First-principles data

Q: What does rev-vdW-DF2 give for HfSSe (space group P3m1) (ε_[1-100] = -0.75%, uniaxial)?
A: The volume is 23.0 Å³ per atom.

Q: What does PET-MAD-S 1.6 (machine-learned potential) give for CaBPF10 (space group P-62m)?
A: The formation energy is -3.28 eV per atom.

Q: What does CHGNet 0.3.0 (machine-learned potential) give for alpha-MoSi2 (space group I4/mmm) (+1% biaxial strain in the (110) plane)?
A: The volume is 13.7 Å³ per atom.
When unstrained MoSi2 (I4/mmm) is measured, the volume is 13.42 Å³/atom (diffraction).

Q: What does PBEsol give for cubic double perovskite strontium magnesium tungstate (under biaxial strain of +1.2% in the (001) plane)?
A: The energy relative to the unstrained cell is 2.722 meV/atom and the mean in-plane stress, positive in tension is 3.296 GPa.

Task: estimate the optB86b-vdW result for PbBr2 (lead dibromide) (space group Cmce).
Answer: calculated band gap 2.41 eV
In the lab, PbBr2 (Pnma) shows a band gap of 4.1 eV (8 K, two-photon excitation spectroscopy).

Q: What does PET-OMat-S (machine-learned potential) give for Ti3NbN4 (space group R-3m)?
A: The shear modulus (Hill average) is 137.6 GPa, the Young's modulus (Hill average) is 353.5 GPa, the elastic constant C11 is 446.8 GPa, the elastic constant C12 is 169.6 GPa, the elastic constant C13 is 203.7 GPa and the elastic constant C33 is 412.3 GPa.

Task: estimate the rigid-ion Morse (force field) result for ScAlO3 (space group R32) (+1.2% uniaxial strain along [0001]).
Answer: energy relative to the unstrained cell 1.321 meV/atom and uniaxial stress, positive in tension 3.503 GPa

Q: What does PBEsol give for rock-salt tantalum monocarbide (space group Fm-3m) (under biaxial strain of +1.5% in the (110) plane)?
A: The volume is 11.2 Å³ per atom.
Experimentally, unstrained TaC (Fm-3m) has a volume of 11.04 Å³/atom (diffraction).

Q: What does PET-OMat-S (machine-learned potential) give for ZnMg3N (space group Pm-3m) (remark: without LO-TO splitting)?
A: The highest zone-center phonon frequency is 488 cm⁻¹.

Task: estimate the SevenNet-l3i5 (machine-learned potential) result for LuSiGeNbO8 (space group I-4m2).
Answer: shear modulus (Hill average) 85.69 GPa, Young's modulus (Hill average) 225.6 GPa, elastic constant C11 356.9 GPa, elastic constant C12 88.82 GPa, elastic constant C13 137.4 GPa and elastic constant C33 415.3 GPa

Q: What does GFN1-xTB (tight binding) give for SnSi5Ge6 (space group Cm)?
A: The volume is 23.8 Å³ per atom.

Task: estimate the CHGNet 0.3.0 (machine-learned potential) result for Fe2PtNi (space group Pmm2) (-1.5% biaxial strain in the (010) plane, other dimensions held).
Answer: energy relative to the unstrained cell 3.178 meV/atom and mean in-plane stress, positive in tension -3.180 GPa